| compound | space group | system | theory | remark | result | experiment |
|---|---|---|---|---|---|---|
| monoclinic Ga4P3As | Cm, #8 | - | PBEsol | - | ε_s 13.3 | - |
| trigonal SnSi3Ge4 | P3m1, #156 | As substitutional on Ge (AsGe) (site 2 of 4), 1 in 16 | LDA | - | mean density of states in a window of roughly ±0.4 eV centred on E_F 0.140 states/eV per atom | - |
| tetragonal Cd4HgTe5 | I-4, #82 | (100) facet, 5.1 Å film | RPBE | doubtful: it includes the strain energy of another functional's geometry | surface energy γ 0.33 J m⁻² | - |
| coesite (SiO2) | - | - | r2SCAN | - | lattice constant a 7.149 angstrom; b 12.40 angstrom; lattice parameter c 7.138 angstrom; β (conventional cell) 119.5 degrees | a = 7.146, b = 12.392, c = 7.178 Å (single crystal, single-crystal X-ray diffraction, on the paper's own axes) |
| tetragonal AgCuZn2 | P4/mmm, #123 | (110) facet, 4.3 Å film | PBE+D3 | doubtful | mean density of states in a window of roughly ±0.2 eV centred on E_F 0.366 states/eV per atom | - |
| trigonal Sr2PH | P3m1, #156 | Ca substitutional on Sr (CaSr) (6-fold site), 1 in 18 | PBEsol | - | lattice constant a 4.384 angstrom; lattice parameter c 6.833 angstrom; mean distance between the dopant and its 6 nearest neighbours 2.875 angstrom; atomic volume change ΔΩ/Ω_0 -0.822 % | - |
| KRb3F2Cl2 | Pm | - | PBE | - | volume per atom 32.2 A^3/atom | - |
| trigonal NbWSe4 | P-3m1, #164 | Mo substitutional on W (MoW), 1 in 6 | MACE-MPA-0 (machine-learned potential) | doubtful: it includes the strain energy of another functional's geometry | substitution energy E_sub -0.32 eV | - |
| orthorhombic As | - | two-dimensional structure, 2 layers | LDA | - | CBM depth below vacuum 4.22 eV | - |
| trigonal SnSi5C6 | P3m1, #156 | Ga substitutional on Sn (GaSn), 1 in 4 | GFN1-xTB (tight binding) | - | calculated max. energy gap near E_F 1.964 eV; calculated electronic gap between occupied and empty levels 0.000 eV | - |
| rhombohedral CuCrS2 | R3m, #160 | - | LDA | - | calculated electronic gap between occupied and empty levels 0.144 eV | - |
| cubic Ag3AsO4 | P-43n, #218 | neutral interstitial Xe atom (Xe_i), 32-atom cell | PBEsol | - | mean density of states in a window of roughly ±0.4 eV centred on E_F 0.214 states/eV per atom | - |
| Li2CO3 | P21/m | - | PBE+D3 | doubtful: it includes the strain energy of another functional's geometry | formation enthalpy -1.93 eV per atom | Li2CO3 (C2/c): formation enthalpy -1215.9 kJ/mol (298 K) |
| tetragonal HfZrGe2O8 | I-4, #82 | - | SevenNet-l3i5 (machine-learned potential) | - | C44 67.32 GPa; Hill-averaged Poisson ratio 0.325; isotropic aggregate V_P 6.792 km/s; aggregate shear-wave velocity V_S 3.456 km/s; Debye characteristic temperature from elastic data 523.1 K | - |
| monoclinic Ti3ZrCrN5 | Cm, #8 | - | PET-OMat-S (machine-learned potential) | - | K_0 230 GPa | - |
| orthorhombic Sn3ZnO4 | Pmm2, #25 | two-dimensional structure, 1 layer | r²SCAN+D3(BJ) | - | average nearest-neighbour interatomic distance 2.083 angstrom; thickness between the outermost atoms 2.381 angstrom; lattice constant a 3.979 angstrom; b 7.280 angstrom | - |
| tetragonal Hf2GeSiO8 | I-4, #82 | neutral Hf vacancy (VHf) (site 1 of 2), 24-atom cell, from the pure elements | PBE | - | defect formation enthalpy ΔH_f 16.40 eV | - |
| rhombohedral HgZnS2 | R3m, #160 | neutral Zn antisite on the Hg site (ZnHg), 28-atom cell, from the pure elements | RPBE | - | defect formation enthalpy ΔH_f -1.08 eV | - |
| cubic TaMnRuAl | F-43m, #216 | Cu substitutional on Mn (CuMn), 25% Cu | LDA | doubtful | mean density of states in a window of roughly ±0.4 eV centred on E_F 0.559 states/eV per atom | - |
| RuO2 | P42/mnm | (100) surface, 6.7 Å film | PBE | - | mean density of states in a window of roughly ±0.2 eV centred on E_F 0.710 states/eV per atom | - |
| Ba4ZrSn3P4Cl4 | - | two-dimensional structure | PBEsol | doubtful | electron work function 3.58 eV | - |
| trigonal MgGeN2 | P3m1, #156 | (11-20) facet, 9.6 Å film | HSE06 | - | calculated lowest direct bandgap 1.973 eV | MgGeN2 (Pna21): band gap 4.28 eV (film, optical transmittance) |
| rhombohedral InGaN2 | R-3m, #166 | (11-20) facet, 9.4 Å film | WC | - | electron work function 4.74 eV | - |
| GeP | - | As substitutional on Ge (AsGe) (site 3 of 3) in a sheet, 1 in 18 | HSE06+D3(BJ) | - | calculated max. energy gap near E_F 1.523 eV; calculated electronic gap between occupied and empty levels 0.572 eV; net spin magnetic moment per cell 1 Bohr magnetons; maximum spin magnetic moment on a single atom 0.092 Bohr magnetons | - |